Computed values

Task: estimate the LDA result for rutile iridium oxide.
Answer: DOS within ~0.2 eV of E_F 0.481 states/eV per atom

Task: estimate the PBEsol result for rhombohedral In5N3P2 [R3m].
Answer: DOS within ~0.2 eV of E_F 0.071 states/eV per atom

Q: What does PBEsol give for orthorhombic Mg6TaNbN6 [Amm2]?
A: The frequency of the highest optical mode at Γ in the computed cell is 844.2 cm^-1 and the mixing enthalpy with respect to Cmcm Mg3TaN3 and Cmcm Mg3NbN3 is 0.046 meV per atom.

Task: estimate the PET-MAD-S 1.6 (machine-learned potential) result for MoSiC2 [R3m].
Answer: elastic constant C44 81.96 GPa, ν_H 0.283, longitudinal sound velocity v_l (polycrystalline) 8.189 km s⁻¹, aggregate shear-wave velocity V_S 4.505 km s⁻¹ and Debye temperature from elastic constants 662.2 K

Task: estimate the HSE06 result for Ba2TaS2Se2 [I4/mmm].
Answer: DOS within ~0.2 eV of E_F 0.407 states/eV per atom

Task: estimate the MACE-MPA-0 (machine-learned potential) result for cubic TiRhCuSn [F-43m].
Answer: formation enthalpy -0.4 eV atom⁻¹

Task: estimate the rVV10 result for monoclinic BiSbTe [C2/m] (at 1 GPa).
Answer: DOS within ~0.2 eV of E_F 0.216 states/eV per atom

Task: estimate the PBEsol result for Zn2CdHgS3Se [Pm] (+2.4% biaxial strain in the (001) plane).
Answer: strain-induced change in total energy 7.938 meV per atom and ⟨σ_∥⟩ (tension positive) 2.323 GPa

Q: What does rev-vdW-DF2 give for Mg2Ni3As [R-3m]?
A: The atomic volume is 14 Å3/atom.

Task: estimate the HSE06 result for cubic HfZrPd4 [F-43m].
Answer: DOS within ~0.2 eV of E_F 0.565 states/eV per atom

Q: What does PBEsol give for hexagonal RuB (ruthenium monoboride) [P63/mmc]?
A: The formation enthalpy is -0.2 eV atom⁻¹.

Task: estimate the HISS result for BeZn2Se3 [P3m1] (at 1 GPa).
Answer: calculated band-gap energy 3.6 eV

Task: estimate the PBEsol+DMFT result for cubic NbCoNiAl [F-43m].
Answer: highest long-lived on-site d-electron moment in the paramagnetic (PM) phase 0.482 μ_B, largest unscreened (instantaneous) d-shell local moment 1.721 μ_B and m*/m_band 1.573

Q: What does r²SCAN give for KAlSi [P-6m2]?
A: The atomic volume is 28 Å3/atom.

Task: estimate the r²SCAN result for rhombohedral RuNi4 [R-3m].
Answer: atomic volume 11 Å3/atom

Task: estimate the PBEsol+DMFT result for trigonal InGeCrF6 [P3] (on the lattice of InSnCrF6).
Answer: highest long-lived on-site d-electron moment in the paramagnetic (PM) phase 2.966 μ_B and largest unscreened (instantaneous) d-shell local moment 3.047 μ_B

Q: What does HSE06 give for trigonal GaAl3N3As [P3m1] (-0.8% biaxial strain in the (0001) plane) (remark: without LO-TO splitting)?
A: The ω_max(Γ) is 736 cm^-1.

Task: estimate the r²SCAN result for tetragonal Pt6Zn2N [P4/mmm].
Answer: formation enthalpy 0.0 eV atom⁻¹

Q: What does HISS give for tetragonal HfZr2Pd [P4/mmm]?
A: The calculated band-gap energy is 0.0 eV.

Task: estimate the HISS result for cubic IrCuAl2 [Fm-3m].
Answer: atomic volume 13 Å3/atom

Q: What does CAM-B3LYP+SOC give for Sb2O5 [Fdd2] (+2% biaxial strain in the (001) plane)?
A: The calculated E_g^dir is 5.481 eV.

Task: estimate the PBEsol result for cubic Cu3Ge (copper germanide) [Pm-3m].
Answer: atomic volume 12 Å3/atom

Task: estimate the r²SCAN result for Sr3BrCl5 [Amm2] (on the lattice of Ba3BrCl5) (remark: without LO-TO splitting).
Answer: ω_max(Γ) 192 cm^-1

Q: What does LDA give for tetragonal AgAlO2 (silver aluminate) [I-42d]?
A: The atomic volume is 12 Å3/atom.
Measurements on AgAlO2 (P63/mmc) find a volume of 11.09 Å³/atom (diffraction).